Task: estimate the hybrid DFT (HSE06) result for AgAuZnSiS4 in I-4 (+2% biaxial strain in the (001) plane).
Answer: theoretical band gap 1.9 eV

Q: What does DFT (LDA) give for WPt$_2$Co in #63 (at 4 GPa)?
A: The density of states within about 0.2 eV of the Fermi level is 0.959 states/eV per atom, the spin polarisation near the Fermi level is -15.47 % and the largest spin moment on one atom is 0.215 μB.

Q: What does DFT (PBEsol) give for Pt2NiRu3 in R3m?
A: The volume is 16 Å³/atom.

Task: estimate the DFT (PBEsol) result for MnPd4Au in P-1.
Answer: lattice constant a 3.862 Å, lattice constant b 4.780 Å, lattice constant c 5.549 Å, density 12.68 g/cm³ and mean distance to the nearest neighbour 2.719 Å

Q: What does DFT (r2SCAN) give for rubidium manganese trichloride in #221?
A: The elastic Debye temperature is 278.0 K.

Task: estimate the hybrid DFT (HSE06) result for Nb$_2$Co$_2$GaP in #122.
Answer: theoretical smallest direct gap 0.980 eV

Q: What does SCAN give for GaBN$_2$ in #156?
A: The formation energy is -0.5 eV/atom.

Task: estimate the LDA+U result for CuMnO$_2$ in #2.
Answer: theoretical band gap 1.0 eV

Task: estimate the hybrid DFT (HSE06) result for V$_2$GaB in #194 (using the V$_2$GaC cell parameters).
Answer: density of states within about 0.2 eV of the Fermi level 0.233 states/eV per atom, shear modulus (Hill average) 132.6 GPa, Young's modulus (Hill average) 331.2 GPa, elastic constant C11 370.7 GPa, elastic constant C12 143.5 GPa and elastic constant C13 147.0 GPa

Q: What does hybrid DFT (HSE06) give for CuIn$_4$AlTe$_8$ in #111 (using the CuGa$_4$AlTe$_8$ cell parameters)?
A: The theoretical band gap is 0.5 eV.

Q: What does hybrid DFT (HSE06) give for Ba$_2$SrBr$_6$ in #189?
A: The formation energy is -2.4 eV/atom.

Experiment gives GaTe0.5Se0.5 (alloy, monoclinic, C2/m) a band gap of 1.8 eV (nanostructure, photoluminescence).
Task: estimate the evGW0@r2SCAN result for ordered GaTe$_{0.5}$Se$_{0.5}$ in #46 ((001) biaxial strain, ε = +3%).
Answer: theoretical smallest direct gap 0.833 eV

Task: estimate the SCAN result for Y$_2$AgZn$_4$Ga$_3$ in #115.
Answer: density of states within about 0.2 eV of the Fermi level 0.307 states/eV per atom

Q: What does DFT (PBEsol) give for MnPd$_2$Pt$_9$ in #123 (using the MnCo$_2$Pt$_9$ cell parameters)?
A: The theoretical band gap is 0.0 eV.

Task: estimate the MACE-MPA-0 (machine-learned potential) result for Ag$_3$PrBi$_2$ in #164.
Answer: lowest optical phonon at the zone centre (negative if imaginary) 45.95 cm⁻¹

Task: estimate the DFT (r2SCAN) result for AuBe5-type UNi$_5$ (+3% biaxial (001) strain at constant perpendicular cell length) (remark: without LO-TO splitting).
Answer: highest zone-center phonon 362 cm-1

Task: estimate the DFT (r2SCAN) result for ordered Ga$_{0.2}$In$_{0.6}$Al$_{0.2}$N in #44.
Answer: formation energy -0.4 eV/atom

Q: What does r2SCAN+rVV10 give for TaFeNi$_2$ in #123?
A: The volume is 12 Å³/atom.

Q: What does hybrid DFT (HSE06) give for C12O12Ru4S4 in I-43m (at 1.5 GPa)?
A: The theoretical band gap is 3.5 eV.

Q: What does PET-MAD-S 1.6+D3(BJ) (machine-learned potential) give for ordered In$_{0.75}$Al$_{0.25}$P$_{0.5}$Sb$_{0.5}$ in #8?
A: The bulk modulus is 57 GPa.

Q: What does optB88-vdW give for Nb$_4$Al in #69?
A: The density of states within about 0.2 eV of the Fermi level is 0.978 states/eV per atom.

Task: estimate the hybrid DFT (HSE06) result for TiAu$_4$ in #87 (uniaxial [110] strain of -3%).
Answer: density of states within about 0.2 eV of the Fermi level 0.408 states/eV per atom, energy relative to the unstrained cell 3.874 meV/atom and uniaxial stress, positive in tension -2.761 GPa

Task: estimate the OFR2 result for MnP-type nickel germanide (+0.75% [010]/[100] shear strain).
Answer: density of states within about 0.2 eV of the Fermi level 0.319 states/eV per atom

Q: What does EAM (force field) give for Ti$_3$Cu$_4$ in #139 ((001) biaxial strain, ε = -2.4%) (remark: doubtful: it relaxed to a cell whose proportions differ from the given one's by over 8%)?
A: The energy relative to the unstrained cell is 3.393 meV/atom and the mean in-plane stress, positive in tension is -1.450 GPa.

Q: What does MACE-MPA-0 (machine-learned potential) give for Mn$_7$CuN$_2$ in #123?
A: The elastic constant C44 is 76.55 GPa, the Poisson's ratio (Hill average) is 0.262, the longitudinal speed of sound in a polycrystal is 6.122 km/s, the transverse speed of sound in a polycrystal is 3.478 km/s and the elastic Debye temperature is 521.8 K.

Task: estimate the HSE06@PBE result for silicon pyrophosphate in #176 (+2% biaxial (0001) strain at constant perpendicular cell length).
Answer: theoretical band gap 7.9 eV

Q: What does hybrid DFT (HSE06) give for LiAgIn$_2$Se$_4$ in #82 ((100) biaxial strain, ε = -1%)?
A: The theoretical band gap is 1.8 eV.

When CdGeP2 (chalcopyrite, I-42d) is measured, the band gap is 1.8 eV (298 K).
Q: What does r2SCAN0 give for cadmium germanium phosphide in #115 (remark: doubtful)?
A: The theoretical band gap is 1.3 eV.

Task: estimate the DFT (r2SCAN) result for palmierite-type Ba$_3$Nb$_2$O$_8$ ((0001) biaxial strain, ε = +0.5%).
Answer: hole mass (harmonic mean over directions) 1.782 m_e, energy relative to the unstrained cell 0.129 meV/atom and mean in-plane stress, positive in tension 0.490 GPa

Task: estimate the DFT (r2SCAN) result for TiAlMo$_5$ in #42.
Answer: density of states within about 0.2 eV of the Fermi level 0.671 states/eV per atom

Task: estimate the DFT (PBEsol) result for In$_6$NSb$_2$PAs$_2$ in #8 ((001) biaxial strain, ε = +2.4%).
Answer: density of states within about 0.4 eV of the Fermi level 0.151 states/eV per atom, energy relative to the unstrained cell 7.237 meV/atom and mean in-plane stress, positive in tension 1.740 GPa

Task: estimate the vdW-DF3-opt1 result for CsNa$_2$Sb in #160 (remark: doubtful: it includes the strain energy of another functional's geometry).
Answer: formation energy -0.4 eV/atom